Calculations on CS2 (P42/mnm, tetragonal) (at 3 GPa) with HSE06+D3 yield a cell length a of 4.843 Å, a c-axis length of 5.610 Å, a volumetric mass density of 1.921 g/cm³, a mean nearest-neighbour distance of 1.536 Å, a min. C–1NN distance of 1.536 Å and a maximum first-shell C–neighbour separation r_max of 1.536 Å. Measurements on CS2 (Cmce) at ambient pressure find a density of 1.554 g/cm³. With AM05, we obtain for Ba2O3Zn (P-3m1, trigonal) (remark: doubtful: it includes the strain energy of another functional's geometry) a formation energy from the elements of -1.87 eV/atom. Calculations on CrF6Hf (I4/mmm, tetragonal) (spins alternating (110) planes) with DFT-r2SCAN yield a maximum spin magnetic moment on a single atom of 3.760 μ_B and an energy relative to the FM-initialized state of -1.45 meV per Cr atom. Calculations on CdMnPdTi (Pmmm, orthorhombic) (-0.75% biaxial strain in the (010) plane) with MS0 (remark: doubtful) yield a theoretical band gap Eg of 0.00 eV. Calculations on CdPb3SSe3 (Imm2, orthorhombic) (Imm2 order with 50% unlike pairs) with DFT-HSE06 yield a theoretical band gap Eg of 0.85 eV. With r2SCAN+D3(BJ), we obtain for Mo3NbSe6Te2 (P3m1, trigonal) (-1.6% biaxial strain in the (0001) plane) a V/N of 21.5 Å3/atom. Calculations on CuFeSb (P4/nmm, tetragonal) with SCAN+rVV10 yield a density of states N(E) averaged over approximately EF ± 0.2 eV of 0.404 states/eV per atom, an electron spin polarization in an energy window around EF of -25.32 % and a maximum spin magnetic moment on a single atom of 2.679 μ_B. Experiment gives CuFeSb (P4/nmm) an ordered moment of 1.5 μB (for Fe, neutron powder diffraction). With DFT-PBEsol, we obtain for Ba2CoO6Ru (C2/m, monoclinic) (on the lattice of Sr2RuCoO6) a magnetic moment of 0.36 μB/atom. With HSE03, we obtain for Hf2N3Sc (P-3m1, trigonal) a density of states N(E) averaged over approximately EF ± 0.2 eV of 0.215 states/eV per atom. Calculations on FeSc6Se2 (P-62m, hexagonal) with SCAN yield a density of states N(E) averaged over approximately EF ± 0.2 eV of 1.008 states/eV per atom. Calculations on Co3NiIn12 (Amm2) (at 6 GPa) with AM05 yield a density of states N(E) averaged over approximately EF ± 0.4 eV of 0.410 states/eV per atom. Calculations on N5O2Ta2Y3 (I4/mmm, tetragonal) (at 15 GPa) with rMS-RPBEl yield an electron effective mass of 0.12 m_e.